[r2SCAN] IrZn2Ge (P63/mmc, no. 194), (0001) slab, 4.1 Å film: average DOS within approximately ±0.2 eV of the Fermi level = 0.190 states/eV per atom
[HSE06] Nb2Ru2CN (Imma, no. 74): cell volume per atom = 11.9 Å3/atom
[PBEsol] MgNi2O4 (I41/amd, no. 141), substitutional Ga impurity at the Mg site, 1 in 4: substitution energy E_sub = 1.28 eV
[vdW-DF2] Co4Ni3 (Immm, no. 71), (100) slab, 3.6 Å film: average DOS within approximately ±0.2 eV of the Fermi level = 1.285 states/eV per atom, spin polarization near the Fermi level = -78.97 %, maximum site-projected spin moment = 1.837 μ_B
[SCAN+rVV10] Ba2RuN2 (I4/mmm, no. 139), neutral Ru-site vacancy, 25-atom cell, from the pure elements (remark: doubtful: it includes the strain energy of another functional's geometry): formation enthalpy = 1.85 eV
[r2SCAN] Pb5S2Se3 (Immm) (remark: doubtful): hole effective mass (harmonic mean over directions) = 0.140 mₑ
[r2SCAN+SOC] NbMoN2 (P-6m2), neutral Nb vacancy, 36-atom cell, from the pure elements (remark: doubtful: it includes the strain energy of another functional's geometry): formation enthalpy = 1.05 eV
[r2SCAN] CaScSe2 (R-3m), (10-10) surface, 6.8 Å film: surface energy = 1.08 J m-2
[AM05] PtTe2 (P-3m1, no. 164), substitutional Ge impurity at the Te site, 1 in 18: average DOS within approximately ±0.4 eV of the Fermi level = 0.386 states/eV per atom
[HSE06] SrHN (I4mm, no. 107), (110) slab, 10.6 Å film: calculated smallest direct gap = 1.877 eV
[MACE-MPA-0 (machine-learned potential)] β-Li3PO4, substitutional N impurity at the O site (site 3 of 3), 1 in 16: substitution energy E_sub = 5.32 eV
[HSEsol] Ca3HfZr2N6 (C2/m, no. 12), (100) slab, 14.1 Å film: CBM depth below vacuum = 2.39 eV
[PBEsol] Ti4Mo5 (Fmmm, no. 69): average DOS within approximately ±0.4 eV of the Fermi level = 1.211 states/eV per atom
[r2SCAN+D3(BJ)-ATM+SOC] Ta2RuPt (I4/mmm, no. 139), (100) slab, 6.1 Å film: E_vac − EF = 4.66 eV
[PBEsol] CoNi2Cu2Al5 (P4mm, no. 99), (110) slab, 4.1 Å film: average DOS within approximately ±0.2 eV of the Fermi level = 0.519 states/eV per atom, spin polarization near the Fermi level = -3.52 %, maximum site-projected spin moment = 0.147 μ_B
[r2SCAN] kagome-staircase Ni3V2O8: unit-cell edge length a = 5.877 angstrom, b-axis lattice constant = 11.37 angstrom, lattice parameter c = 8.199 angstrom; vs experiment: a = 5.933, b = 11.385, c = 8.239 Å (diffraction, on the paper's own axes)
[PBEsol] Hf2CuGa2 (P4/mbm): B0 = 137 GPa
[WC] MgMnRhPt, (110) film, about 9 Å thick, with Cd for the outermost Mg: total magnetic moment per atom = 1.09 μB/atom
[HISS] Ag7Cu2 (P-1, no. 2), (100) slab, 14.4 Å film: calculated band gap = 0.00 eV
[EV93] Cs2KI3 (P-3m1): electron band mass = 0.38 mₑ
[HSE06] RbMgAuTe2 (Cmme, no. 67): unit-cell edge length a = 6.893 angstrom, b-axis lattice constant = 15.30 angstrom, lattice parameter c = 6.678 angstrom, crystal density = 5.298 g cm⁻³, mean nearest-neighbour distance = 2.895 angstrom, mean interatomic distance between magnesium and its 4 nearest neighbouring atoms = 2.830 angstrom
[PBEsol] IrCuAl2 (Cmme, no. 67), (110) slab, 6.4 Å film: average DOS within approximately ±0.2 eV of the Fermi level = 0.490 states/eV per atom
[PBEsol] WMoRuCo5 (Amm2, no. 38): unit-cell edge length a = 4.087 angstrom, b-axis lattice constant = 5.117 angstrom, lattice parameter c = 8.873 angstrom, crystal density = 12.09 g cm⁻³, mean nearest-neighbour distance = 2.490 angstrom, mean interatomic distance between ruthenium and its 12 nearest neighbouring atoms = 2.548 angstrom
[PBEsol] Ti4AlSb, (110) film, about 10 Å thick (on the ordered crystal's own axes), with Sc for the outermost Ti: E_vac − EF = 2.88 eV
[r2SCAN] Zr2AuAl2 (P4/mbm): unit-cell edge length a = 6.592 angstrom, lattice parameter c = 4.324 angstrom, crystal density = 7.660 g cm⁻³, mean nearest-neighbour distance = 2.672 angstrom, separation of the closest pair of atoms = 2.555 angstrom
[r2SCAN] IrB (P-6m2), C substituting for B, 1 in 18: substitution energy E_sub = 2.69 eV
[PBEsol] VIr2Zn (P4/mmm, no. 123), substitutional Ga impurity at the Zn site, 1 in 8: substitution energy E_sub = -0.61 eV
[r2SCAN] Ti5Ta2Pd (Fmm2), neutral Ti vacancy (site 1 of 3), 32-atom cell, from the pure elements: formation enthalpy = 1.59 eV
[HSEsol] ScPdCuSn (F-43m, no. 216), (110) slab, 6.8 Å film: E_vac − EF = 4.25 eV
[PET-OMAD-S (machine-learned potential)] ordered W0.25Mo0.75C (Pmn21, no. 31), (100) slab, 5.8 Å film: surface energy = 3.65 J m-2
[r2SCAN] Ti4GaC2S (P-6m2, no. 187): cell volume per atom = 13.1 Å3/atom
[LDA] Fe2PtNi (I4/mmm, no. 139): average DOS within approximately ±0.2 eV of the Fermi level = 0.705 states/eV per atom, mean carrier speed at the Fermi energy = 3.854 10⁵ m/s, spin polarization near the Fermi level = -33.22 %, maximum site-projected spin moment = 2.658 μ_B